Calculated properties

PBE0 gives K2NiF4-type F4MgRb2 (#139) a magnetic moment of 0.0 μB/atom.
r²SCAN predicts that CuO3Sn (#9) has a highest magnetic moment on any atom of 0.65 Bohr magnetons, a spontaneous magnetization of 0.00 T and an energy by which FM order is favored over the best competing order of -9 meV per magnetic atom.
r2SCAN+U+rVV10 predicts that KLiMn2O4 (P21/m) has an average volume per atom of 11 A^3/atom.
r2SCAN+rVV10 predicts that Na2SnS3 (Cmc21) has a formation enthalpy of -1.0 eV per atom.
GGA-PBEsol predicts that Sc8TeZr (#36) has a formation enthalpy of -0.3 eV per atom.
r²SCAN gives CaHfLu2O6 (#7) a density of 8.56 g/cm3, an energy relative to competing phases of 46 meV/atom and a cohesion energy of 7.13 eV per atom.
HSEsol predicts that K3S4Sb (#217) has a magnetic moment of 0.0 μB/atom.
r²SCAN gives CsF4Mo (#71) a density of 4.52 g/cm3 and a cohesion energy of 4.46 eV per atom.
r2SCAN+U predicts that F6MoNb (#123) (remark: the magnetic order is undecided) has a highest magnetic moment on any atom of 1.73 Bohr magnetons, a spontaneous magnetization of 0.00 T and a Fermi-level spin polarization magnitude of 0.0 %.
r²SCAN gives ordered Li2ZnGe0.5Si0.5 (#187) a theoretical band gap of 0.0 eV.
r²SCAN predicts that CGdMo2Si (#63) has a formation enthalpy of -0.5 eV per atom.
G0W0 with the Wannier-Mott model (from r2SCAN) predicts that InLiSe4Zn2 (#82) has a lowest zero-momentum exciton energy EX (G0W0/BSE) of 2.64 eV.
In the lab, K4O4Pb (P-1) shows a volume of 20.79 Å³/atom (diffraction). GGA-PBE predicts that K4O4Pb (#2) has an average volume per atom of 22 A^3/atom.
GGA-PBE predicts that B6TaTiV (#160) has a theoretical band gap of 0.0 eV.
GGA-PBE gives LiTl2TaS4 (I-4) a theoretical minimum direct energy gap of 2.46 eV.
a learned potential, on a structure that the potential relaxed and DFT didn't predicts that Li5BO4 (P-1) has a volume after relaxation with a machine-learning interatomic potential instead of DFT of 7.62 A^3/atom, a MLFF formation energy E_form of the MLFF-optimised structure without DFT re-optimisation of -2.328 eV per atom and a ΔE_MLIP vs. competing phases (MLIP-relaxed, not DFT-relaxed) of 77 meV/atom.